- Cl4Cs2F2Rh (No. 139): r²SCAN+rVV10 (remark: the magnetic order is undecided) net spin moment 0.11 μB per atom
- DyNiB4 (Imma): PBE (remark: 4f moments left out) net spin moment 0.00 μB per atom
- Chevrel phase MgMo6S8: PBE net spin moment 0.00 μB per atom
- Cs2F5O2Ta (No. 1): r²SCAN+rVV10 net spin moment 0.00 μB per atom
- Pb2La2O7 (Fd-3m): r2SCAN net spin moment 0.00 μB per atom
- CsK2MnO4 (I-42m): r²SCAN+U net spin moment 0.00 μB per atom
- inverse spinel cobalt ferrite (No. 74): HSE06 net spin moment 0.43 μB per atom; vs lab value: CoFe2O4 (inverse spinel, Fd-3m): saturation moment per atom = 0.529 μB (extrapolated to 0 K)
- Br6Co2Cr (No. 58): r²SCAN+U net spin moment 0.00 μB per atom
- cobalt metavanadate (CoV2O6) (No. 15): r²SCAN+U (remark: the magnetic order is undecided) net spin moment 0.33 μB per atom; vs lab value: CoV2O6 (P-1): saturation moment per atom = 0.3556 μB (single crystal, in a saturating field, magnetisation)
- ScTaIr4Si2 (Amm2): r2SCAN net spin moment 0.00 μB per atom
- CuFeLi2O4 (No. 119): r2SCAN net spin moment 0.00 μB per atom
- Li3Mn2(PO4)3 (Cc): r²SCAN+U net spin moment 0.40 μB per atom
- CuMn2O6Sb (No. 146): r2SCAN net spin moment 0.80 μB per atom
- IrMo6Si (No. 200): PBE net spin moment 0.00 μB per atom
- NiAs-type magnesium polonide: r²SCAN+rVV10 net spin moment 0.00 μB per atom
- CaO4V2 (No. 88): r2SCAN net spin moment 0.57 μB per atom